First-principles data

1. monoclinic La2Y2PSbBi2 (#10): DFT (PBEsol) density of states within about 0.4 eV of the Fermi level 0.235 states/eV per atom
2. monoclinic AgSeO3 (#11), biaxial ε∥ = +1.5%, (001) plane: r2SCAN meta-GGA calculated smallest direct gap 1.067 eV
3. orthorhombic ordered Ti0.75Zr0.25 (#65), at the lattice parameters of Sc3Zr: BLYP net magnetic moment 0.00 μB per atom
4. trigonal Hf3Se4Te2 (#164): r²SCAN+rVV10 density of states within about 0.2 eV of the Fermi level 0.123 states/eV per atom
5. black phosphorus (#64), ε_[100] = -1.5%, uniaxial: rVV10 volume 20.4 Å³ per atom [lab value: unstrained P (Cmce): volume = 19.03 Å³/atom (293 K, diffraction)]
6. tetragonal ordered In0.75Ga0.25As (#115): DFT (PBEsol) formation energy -0.20 eV per atom
7. tetragonal SrZn2GaSi (#107), ε_[100] = +1.6%, uniaxial: MS0 volume 19.6 Å³ per atom
8. In2GaAlSb4 (P-4m2): BEEF-vdW formation energy -0.12 eV per atom
9. tetragonal WPtCd (#129), biaxial ε∥ = +1.5%, (001) plane: DFT (PBEsol) volume 16.8 Å³ per atom
10. rhombohedral Al6BP7 (#160): r2SCAN meta-GGA (remark: without LO-TO splitting) highest zone-center phonon frequency 710 cm⁻¹
11. Zr2RuAl3 (R-3m): PET-OMAD-S (machine-learned potential) (remark: without LO-TO splitting) highest zone-center phonon frequency 457 cm⁻¹
12. orthorhombic MnCoPtNi (#47): MACE-MPA-0 (machine-learned potential) formation energy -0.19 eV per atom
13. monoclinic lithium peroxide (LiO) (#12): HSE06+BSE binding energy of the lowest direct exciton 3.456 eV, energy of the lowest bright exciton 4.151 eV
14. RbAlPH (P63mc), +1.5% biaxial strain in the (0001) plane: HSE06 hybrid DFT strain normal to the (0001) plane -0.922 %
15. orthorhombic HfRh2Ga (#71): r²SCAN+SOC density of states within about 0.4 eV of the Fermi level 0.278 states/eV per atom
16. hexagonal molybdenum trisulfide (MoS3) (#173): DFT (PBEsol) volume 20.0 Å³ per atom